First-principles data

Crystal & Symmetry & Theory & Result & experiment \\
\hline
LiO$_{4}$Rb$_{2}$V & Cmc2$_{1}$, #36 & HSE & calculated minimum direct energy gap 5.69 eV; calculated band gap with SOC 5.63 eV & band gap = 3.8 eV (orthorhombic Cmc21, powder, UV-vis-NIR diffuse reflectance) \\
potassium nickel(IV) periodate (KNiIO$_{6}$) & P312, #149 & r2SCAN+U & calculated minimum direct energy gap 2.02 eV & - \\